DFT results

Crystal & Symmetry & Case & observed & Theory & Remark & Result \\
\hline
Cr8BC3 & C2 & - & - & r2SCAN & - & mean distance from B to its 10 nearest neighbours 2.152 Å; mean distance from C to its 10 nearest neighbours 2.137 Å \\
SSiY$_{2}$(100) surface & I4$_{1}$/amd & 11.2 Å thick film & - & r2SCAN & - & density of states within about 0.2 eV of the Fermi level 0.179 states/eV per atom \\
MoS$_{6}$SnW & Cm & 2D sheet, 1 ML & - & r2SCAN+D3(BJ) & - & electron affinity 5.45 eV \\
O$_{4}$SbV & I4$_{1}$/a & - & - & PBEsol & - & formation energy -1.91 eV/atom \\
Se$_{6}$TaZr$_{2}$ & C2/m & 2D sheet, 2-layer slab & - & rVV10 & - & density of states within about 0.2 eV of the Fermi level 0.369 states/eV per atom \\
As$_{3}$Ba(010) surface & P2$_{1}$/c & 11.7 Å thick film & - & r2SCAN & - & work function 3.96 eV \\
RuSb$_{2}$Y & P4/nmm & - & - & HSE12s & - & density of states within about 0.2 eV of the Fermi level 0.303 states/eV per atom \\
LaRu$_{2}$Sb$_{2}$ & - & (101)-oriented film, film thickness ~8 Å, plane indexed on the ordered lattice, P replacing the outermost Sb atoms & - & r2SCAN & - & calculated band gap 0.00 eV \\
AgCu$_{4}$Zn$_{5}$ & P4/mmm & - & - & PET-OMAD-S (machine-learned potential) & - & formation energy -0.10 eV/atom \\
ordered Mg$_{0.25}$Zn$_{0.75}$Cu & P4/mmm & gallium-for-zinc substitution (Ga$_\text{Zn}$) (site 3 of 3), 1/12 substitution & - & vdW-DF-cx & - & density of states within about 0.4 eV of the Fermi level 0.251 states/eV per atom \\
VMoAs4 & Cm & (010) surface, 4.9 Å film & - & PBEsol & - & surface energy 1.68 J/m2 \\
ceria (CeO$_{2}$) & Fm-3m & (111) face, 12.5 Å thick film & CeO2 (Fm-3m): electron affinity 4 eV (from conduction band minimum versus vacuum) & r2SCAN & - & electron affinity 4.41 eV \\
scheelite-type CaO$_{4}$W & - & antimony-for-tungsten substitution (Sb$_\text{W}$), 25% Sb-doped & - & r2SCAN & - & lattice constant a 5.265 Å; lattice constant c 11.22 Å; mean distance from the doped site to its 4 nearest neighbours 1.894 Å; change in volume per atom -0.258 % \\
MgO$_{8}$Si$_{2}$Zn$_{3}$ & Imm2 & lithium-for-magnesium substitution (Li$_\text{Mg}$), 1/4 substitution & - & GAM & doubtful: it includes the strain energy of another functional's geometry & substitution energy 2.23 eV \\
La3NiSn & P63/mmc & (10-10) surface, 19.2 Å film & - & LDA & - & density of states within about 0.2 eV of the Fermi level 1.140 states/eV per atom \\
AsIn$_{7}$P$_{3}$Sb$_{3}$ & Cm & silicon-for-phosphorus substitution (Si$_\text{P}$) (site 2 of 3), 1/9 substitution & - & PBEsol & - & calculated gap between filled and empty levels 0.000 eV \\
GaSiSr & I4$_{1}$md & neutral interstitial carbon (C$_\text{i}$), 30 atoms per supercell, pure elements as reference & - & vdW-DF2 & doubtful: it includes the strain energy of another functional's geometry & formation energy 1.76 eV \\
CaSr$_{5}$Zn$_{6}$ & Cmmm & - & - & r2SCAN & - & formation energy -0.17 eV/atom \\
S$_{4}$V$_{5}$ & I4/m & - & volume 14.47 Å³/atom (diffraction) & PBEsol & - & volume 13.6 Å³/atom \\
Ca2SnTe3 & P-3m1 & (10-10) surface, 11.6 Å film & - & PBEsol & - & surface energy 0.71 J/m2 \\
In2PSb & P-3m1 & neutral P vacancy (site 1 of 2), 36-atom cell & - & v2-sregTM & - & density of states within about 0.4 eV of the Fermi level 0.408 states/eV per atom \\
ScFeGe & I4/mmm & - & - & HSE06 & doubtful: it includes the strain energy of another functional's geometry & formation energy -0.38 eV/atom \\
Hf2Pt2S3Se5 & - & neutral Se vacancy (site 2 of 3) in a sheet, 36-atom cell, from the pure elements & - & r2SCAN+SOC & doubtful: it includes the strain energy of another functional's geometry & formation energy 1.29 eV \\
Ge$_{2}$SiSn$_{3}$(100) surface & I-4m2 & 6.5 Å film with H-terminated surfaces & - & r2SCAN & - & electron affinity 3.40 eV \\